Crystal & Space group & Case & experimental value & Functional & Remark & Calculated energy gap [eV] \\
\hline
NbZrCN & P3m1, #156 & - & - & PBE & - & 0.00 \\
FeSi-type osmium monosilicide & P2$_1$3, #198 & (111) plane strained biaxially by +2% & unstrained OsSi (cubic, P213): band gap 0.34 eV & GW (G0W0 from PBE) & - & 0.80 \\
CaHgSnSe3 & P-6 & on the lattice of CaHgGeSe3 & - & PBE & - & 0.29 \\
zinc tungstate & - & isolated sheet & - & HSE06@PBE & - & 5.57 \\
wurtzite indium phosphide & - & - & InP (P63mc): band gap 1.42 eV (nanostructure, 300 K, photoluminescence) & PBE0+D3(BJ)+SOC & - & 2.17 \\
FeMnP$_2$S$_6$ & - & isolated sheet & - & PBE & - & 0.82 \\
AgC$_6$ & P6/mmm, #191 & at the lattice parameters of CuC$_6$ & - & PBEsol & - & 0.00 \\
wadsleyite (magnesium orthosilicate) & - & - & Mg2SiO4 (forsterite, Pnma): optical gap 7.5 eV (single crystal, onset of absorption, possibly excitonic, band gap may be higher, optical transmission) & PBEsol & - & 4.59 \\
cesium iodide & Pm$\bar{3}$m, #221 & at the lattice parameters of CsBr & unstrained CsI (Pm-3m): band gap 6.2 eV & GW (G0W0 from PBE) & - & 5.68 \\
NbTaP$_2$ & Imm2, #44 & uniaxially strained by +1% along [010] & - & HSE06 & doubtful: the step to a band edge, which was taken from another method's bands, may not hold here & 0.00 \\
Al$_2$PAs & R3m, #160 & (0001) plane strained biaxially by +2.4% & - & HSE06@PBE & - & 2.08 \\
cubic barium titanate & Pm$\bar{3}$m, #221 & [110]–[001] shear strain: +3.6% & unstrained BaTiO3 (Pm-3m): band gap 3.41 eV (thermal gap from high-temperature equilibrium conductivity (above 600 C), conductivity minimum vs PO2) & PBE & - & 1.63 \\